Simulation summary

LAK run on N in R-3c finished: theoretical smallest direct gap = 7.961 eV; vs measured: N2 (Pa-3): optical gap = 8.5 eV (film, 6 K, VUV absorption)
r²SCAN run on C₄Br₆ in C2/m finished: hole mass (harmonic mean over directions) = 1.778 m_e
TM run on Nb4SnC3 in P63/mmc (remark: doubtful: it includes the strain energy of another functional's geometry) finished: formation energy = -0.66 eV/atom
r²SCAN run on TiMo2Al2 in P4/mbm, -1.2% biaxial strain in the (110) plane finished: lattice constant a = 6.737 Å, lattice constant c = 3.351 Å, density = 6.416 g/cm³, mean distance to the nearest neighbour = 2.513 Å, shortest distance from Al to its first shell of neighbours = 2.420 Å, longest distance from Al to its first shell of neighbours = 2.665 Å
HSE run on InRe₅ in Cmmm finished: density of states within about 0.2 eV of the Fermi level = 0.663 states/eV per atom
r²SCAN run on PdScLiGe in P4/nmm finished: density = 5.736 g/cm³, mean distance to the nearest neighbour = 2.691 Å
r²SCAN run on In3VO7 in R3m, +2% biaxial strain in the (0001) plane, other dimensions held finished: theoretical smallest direct gap = 3.057 eV
HSE03 run on GaCoFeRu in P4/nmm finished: density of states within about 0.4 eV of the Fermi level = 0.449 states/eV per atom, spin polarisation near the Fermi level = -20.07 %, largest spin moment on one atom = 3.286 μB
TM run on La₂Ba₂O₅ in P4/mmm (remark: doubtful) finished: hole mass (harmonic mean over directions) = 1.028 m_e
HSE run on SnPbCd2Br4I4 in P-1, +0.75% biaxial strain in the (100) plane finished: theoretical smallest direct gap = 3.220 eV, hole mass (harmonic mean over directions) = 1.130 m_e
r2SCAN+rVV10 run on Al₄RuRh₂ in R3m, (0001) biaxial strain, ε = +2% (remark: doubtful: the average over energy may be far from the value at the Fermi level itself, and can even change the other way) finished: density of states within about 0.2 eV of the Fermi level = 0.667 states/eV per atom
TASK run on MnPbIn₂Cl₆ in R3̄ finished: net magnetic moment = 0.50 μB/atom